[HSE06+D3] Bi₄SeSTe₄ (Pm, #6): volume = 33 Å³/atom
[r2SCAN] magnesium gold arsenide (MgAuAs) (P6₃/mmc, #194), cell parameters taken from MgAuP: calculated band gap = 0.0 eV
[LDA] Ga₃Al₃N₅As (Pmm2, #25): density of states within about 0.4 eV of the Fermi level = 0.092 states/eV per atom
[SevenNet-0 (machine-learned potential)] barium lanthanum iron oxide (BaLaFe₂O₅) (P4/mmm, #123): bulk modulus = 110 GPa
[revPBE0] ScSb₃Se₄Te₂ (Cm, #8): calculated band gap = 1.5 eV
[r2SCANh] C5H13O3P (P21/c), at 2 GPa: calculated smallest direct gap = 6.930 eV
[vdW-DF-C09] Ti2CoAl3 (Cmmm): calculated band gap = 0.0 eV
[PBEsol+DMFT] infinite-layer SrCuO₂, pressure: 4 GPa: largest lasting moment of a d shell in the paramagnet = 0.170 μB, largest instantaneous moment of a d shell = 0.757 μB, mass enhancement of the quasiparticles = 1.649
[PBEsol] beryllium cadmium mercury selenide (Be₂CdHgSe₄) (I4̄2m, #121): bulk modulus = 64 GPa
[rVV10] C₈H₆Br₂N₂ (Pca2₁, #29): bulk modulus = 13 GPa
[PBEsol] WAu4 (R-3m): volume = 17 Å³/atom
[PBEsol] ZnGeP₂ (zinc germanium diphosphide) (R3m, #160): volume = 20 Å³/atom; vs measured: ZnGeP2 (I-42d): volume 20.05 Å³/atom (diffraction)
[HSE06] Heusler Ni₂CuSn, uniaxial [110] strain of +2%: density of states within about 0.2 eV of the Fermi level = 0.377 states/eV per atom, mean Fermi velocity = 8.908 10⁵ m/s, energy relative to the unstrained cell = 1.174 meV/atom, uniaxial stress, positive in tension = 1.296 GPa
[r2SCAN] rock-salt zinc monoxide (Fm3̄m, #225), uniaxial [001] strain of +1.5%: volume = 10 Å³/atom; vs measured: unstrained ZnO (P63mc): volume 11.90 Å³/atom (293 K, diffraction)
[PET-OMat-S (machine-learned potential)] intermetallic Zr₄Ni₅Au₃Sn₄ (P4̄3m, #215): energy of formation = -0.4 eV/atom
[PBEsol] sodium thallium tantalum selenide (NaTl₂TaSe₄) (I4̄2m, #121): energy of formation = -0.6 eV/atom